DFT results

crystal, space group, theory, result, lab value
rhombohedral Ba₂SnTeO₆, R3̄, r2SCANh, "calculated smallest direct band-gap energy E_g,dir 2.63 eV; mass density 6.86 g/cc; energy relative to the most stable decomposition products 151 meV atom⁻¹", -
monoclinic BeSO₄, Cc, HSE06, "calculated smallest direct band-gap energy E_g,dir 8.95 eV", -
Rb2ThF6, P-62m, r2SCAN0, "calculated smallest direct band-gap energy E_g,dir 10.08 eV; mass density 5.56 g/cc; energy relative to the most stable decomposition products -27 meV atom⁻¹", -
orthorhombic ordered Sr₀.₅Ca₀.₅MnO₃, Pmc2₁, r2SCAN+U, "calculated smallest direct band-gap energy E_g,dir 1.24 eV", -
orthorhombic KCuZrS₃, Cmcm, HSEsol, "calculated smallest direct band-gap energy E_g,dir 1.46 eV; mass density 3.82 g/cc; energy relative to the most stable decomposition products -112 meV atom⁻¹", "band gap = 1.4 eV (powder, diffuse reflectance)"
monoclinic V(OH)Cl·2H₂O, Cm, r2SCAN+rVV10, "calculated smallest direct band-gap energy E_g,dir 1.61 eV", -
rhombohedral KRuO₃, R3̄, HSE06, "calculated smallest direct band-gap energy E_g,dir 2.20 eV; mass density 4.30 g/cc", -
hexagonal K₃BO₃, P6₃/m, PBE, "calculated smallest direct band-gap energy E_g,dir 1.36 eV", -